DFT results

Crystal; Symmetry; Method; Volume per atom [Å^3/atom]; experiment
AuZnGa; F-43m; r2SCAN meta-GGA; 18; -
orthorhombic MoCoB2; No. 62; DFT (PBEsol); 9; -
orthorhombic Ru2CuAl3; No. 65; r2SCAN meta-GGA; 13; -
tetragonal BaGdCuO2(BO3); No. 100; r2SCAN meta-GGA; 12; -
CaCrTeO6; P-31c; r2SCAN meta-GGA; 13; -
orthorhombic AgHgAsO4; No. 43; r2SCAN+rVV10; 14; -
CaIrO3-type magnesium metasilicate; -; r2SCAN meta-GGA; 8; MgSiO3 (Pbca): volume = 10.41 Å³/atom (diffraction)
Ba2PrInTe5; Cmc21; r2SCAN+rVV10; 37; -
tetragonal AgIn2AsTe2; No. 119; HSE06+D3; 31; -
orthorhombic manganese(II) niobate; No. 60; r2SCAN+U; 12; volume = 11.73 Å³/atom (diffraction)
tetragonal MgZnTe2; No. 115; r2SCAN meta-GGA; 31; -
trigonal Y6NiSi2S14; No. 143; r2SCAN meta-GGA; 21; -